stannite-type Cu2ZnSnSe4 (uniaxially strained by +0.8% along [100]) was studied in DFT-LDA, where its calculated band gap equals 0.0 eV. Experimentally, unstrained Cu2ZnSnSe4 (tetragonal, I-4) has a band gap of 1.0 eV. Within r²SCAN, ZrMoN2 (space group #164) (remark: doubtful) is found to have an electronic density of states near the Fermi level (within about 0.2 eV) of 0.303 states/eV per atom. Within PW91, YSn3 (space group Fm-3m) (remark: without LO-TO splitting) is found to have an ω_max(Γ) of 98 1/cm. γ-CuTi-type TiAg (uniaxially strained by +1.5% along [100]) was studied in DFT-LDA, where its volume equals 16 Å³/atom. When unstrained TiAg (P4/mmm) is measured, the volume is 17.17 Å³/atom (diffraction). Within GGA-PBE, MnBr2 (space group C2/m) (at 0.5 GPa) is found to have a net magnetic moment μ of 0.0 Bohr magnetons per atom. Within MACE-MPA-0 (machine-learned potential), Ba2PbWO6 (space group #87) is found to have a volume of 17 Å³/atom. Within GGA-PBEsol, In3O4Cl (space group #123) is found to have a volume of 15 Å³/atom. LiYZn6P5 (space group I4mm) was studied in GGA-PBE, where its volume equals 19 Å³/atom. TiSi2O6 (space group #5) (under biaxial strain of -2.4% in the (001) plane) was studied in GGA-PBEsol, where its volume equals 14 Å³/atom. 2H-MoTe2 (space group P63/mmc) (+3.6% uniaxial strain along [1-100], other dimensions held) was studied in HSE06@PBE, where its calculated min. direct gap equals 1.289 eV. In experiments on unstrained MoTe2 (P63/mmc), the smallest direct gap is 1.06 eV (spectroscopic ellipsometry). Within MACE-MPA-0 (machine-learned potential), HgMnTe2 (space group #8) is found to have a ΔH_f of -0.2 eV/atom. MgZnSe2 (space group P3m1) was studied in GGA-PBE, where its volume equals 25 Å³/atom. Within PET-OMAD-S (machine-learned potential), Li2AgPb (space group #216) is found to have a volume of 18 Å³/atom. When it is measured, the volume is 18.61 Å³/atom (diffraction). TiPt2Se6 (space group #164) was studied in DFT-LDA, where its electronic density of states near the Fermi level (within about 0.2 eV) equals 0.263 states/eV per atom. TaMoCo6 (space group P-6m2) was studied in SCAN, where its volume equals 11 Å³/atom. GaAl2N3 (space group #71) ((001) biaxial strain, ε_∥ = +2%, ε_⊥ = 0) was studied in GGA-PBE, where its lowest optical-branch frequency at the BZ center (negative for an imaginary mode) equals 169.3 1/cm, its mean high-frequency relative permittivity equals 6.289 and its n_avg (long-wavelength limit, mean over directions) equals 2.508. Experiment gives GaAl2N3 (alloy, P63mc) a refractive index of 2.176 (film, in the basal plane, prism coupling at 632.8 nm).